Computed values

- ordered Mg0.5Cd0.5Se0.75S0.25 [#44]: mBJ harmonic average of the effective mass of holes over crystal directions 0.499 m0
- Cl1 Cs1 Li2 Te1 [#107]: HSE06 hybrid DFT calculated direct band gap 3.574 eV
- N1 Pt1 Ti2 [#166], on the lattice of Ti2RhN: DFT (PBEsol) c-axis resistivity scaling figure of merit (ρ0λ) 40.48 10⁻¹⁶ Ω m²
- Ag2 Ru1 Sc3 [#123], -1% uniaxial strain along [001]: vdW-DF3-opt2 atomic volume 18 Å^3/atom
- YZr2Ni2 [I4/mmm]: r²SCAN+rVV10 atomic volume 20 Å^3/atom
- GaCl [Cmcm], -0.8% uniaxial strain along [001]: r²SCAN+D3(BJ) (remark: doubtful: it relaxed to a cell whose proportions differ from the given one's by over 8%) energy relative to the unstrained structure 0.566 meV atom⁻¹, applied uniaxial stress (σ > 0 for tension) -0.658 GPa
- Bi1 Hg1 O1 Se1 [#5], on the lattice of HgBiOS: DFT-LDA calculated direct band gap 1.449 eV
- Cs1 Rb1 Te1 [#131]: DFT-LDA K0 18 GPa
- Ga1 Ge3 Ti2 [#38], +2.4% biaxial strain in the (001) plane: DFT (PBEsol) mean density of states in a window of roughly ±0.2 eV centred on EF 0.351 states/eV per atom, energy relative to the unstrained structure 15.80 meV atom⁻¹, ⟨σ∥⟩ (tension positive) 6.409 GPa
- SrInGeH [P3m1]: DFT (PBEsol) atomic volume 21 Å^3/atom
- A15 Ta3Au: HSE12s atomic volume 18 Å^3/atom; vs experimental value: volume = 17.78 Å³/atom (diffraction)
- Cd1 La1 Mg4 [#123]: LDA (VWN) mean density of states in a window of roughly ±0.2 eV centred on EF 0.551 states/eV per atom
- IrBiTe [Pca21]: PET-MAD-S 1.6 (machine-learned potential) polycrystalline shear modulus in the Voigt-Reuss-Hill approximation 68.87 GPa, Hill-averaged Young's modulus 171.4 GPa, Poisson's ratio (Hill) 0.245, longitudinal sound velocity vl (polycrystalline) 4.062 km/s, polycrystalline shear wave velocity 2.362 km/s, Debye temperature derived from elastic moduli 271.6 K
- Ag2HgBr2I2 [P1]: GFN1-xTB (tight binding) polycrystalline shear wave velocity 1.018 km/s, Debye temperature derived from elastic moduli 103.0 K
- Co1 Pt3 Ru2 V2 [#69]: DFT (PBEsol) K0 296 GPa
- Pb1 Te1 [#194]: DFT (PBEsol) K0 43 GPa; vs experimental value: Pb1 Te1 (cubic, Fm-3m): bulk modulus = 41.3 GPa (from elastic constants)
- Hg1 I1 O2 Sb1 [#11]: DFT (PBEsol) (remark: doubtful) ⟨dNN⟩ (Hg site, 4-fold coordination) 2.453 Å
- ordered Ca3Al1.5Ga0.5As4 [#1]: SCAN (remark: doubtful: it includes the strain energy of another functional's geometry) formation energy -1.1 eV/atom
- ordered CsVTe0.5S0.5Se2 [#1]: PET-MAD-S 1.6 (machine-learned potential) (remark: without LO-TO splitting) highest optical phonon frequency at Γ 447 cm⁻¹
- C4 Cr2 Mo1 Si1 [#156]: mBEEF total magnetic moment per atom 0.6 μB per atom
- As2 In4 N1 P1 [#160]: MS-B86bl mean density of states in a window of roughly ±0.2 eV centred on EF 0.098 states/eV per atom
- delafossite CuInO2, +2.4% shear strain between [0001] and [1-100]: SOGGA (remark: without LO-TO splitting) highest optical phonon frequency at Γ 658 cm⁻¹; vs experimental value: unstrained CuInO2 (3-layer polytype, R-3m): highest zone-centre phonon = 678 cm⁻¹ (powder, Raman)
- Mg1 O8 P2 Sn1 [#12]: r2SCAN meta-GGA (remark: without LO-TO splitting) highest optical phonon frequency at Γ 1245 cm⁻¹
- Ti2Cu3Ga [P4/mmm], on the lattice of Ti2Ru3Ga: rVV10 (remark: doubtful) mean density of states in a window of roughly ±0.2 eV centred on EF 0.754 states/eV per atom
- H1 I2 K1 [#140], +1.5% biaxial strain in the (001) plane: HSE06 hybrid DFT calculated E_gap 4.7 eV
- Ge1 K2 O4 Zn1 [#82]: r²SCAN+D3(BJ) calculated direct band gap 3.572 eV
- Ge2 N3 P1 [#4]: PET-OMAD-S (machine-learned potential) (remark: doubtful: it relaxed to a cell whose proportions differ from the given one's by over 8%) atomic volume 12 Å^3/atom
- C1 N1 Si2 Ta4 [#164]: DFT-LDA calculated E_gap 0.0 eV
- Au2 Sn1 [#139]: DFT (PBEsol) atomic volume 19 Å^3/atom
- Al1 Sb1 [#194]: DFT (PBEsol) (remark: without LO-TO splitting) highest optical phonon frequency at Γ 285 cm⁻¹; vs experimental value: Al1 Sb1 (F-43m): highest zone-centre phonon = 319 cm⁻¹ (infrared reststrahlen reflectivity)
- Ba2OsBiO6 [R-3], at 3 GPa: r²SCAN+SOC (remark: not the ground state) total magnetic moment per atom 0.3 μB per atom
- Ir1 Mg2 Pd1 [#225]: r2SCAN meta-GGA mean density of states in a window of roughly ±0.2 eV centred on EF 0.328 states/eV per atom, mean Fermi velocity ⟨vF⟩ 8.060 10⁵ m/s, Drude ħω_p (rms average over x, y and z) 6.559 eV, direction-averaged ρλ 10.39 10⁻¹⁶ Ω m²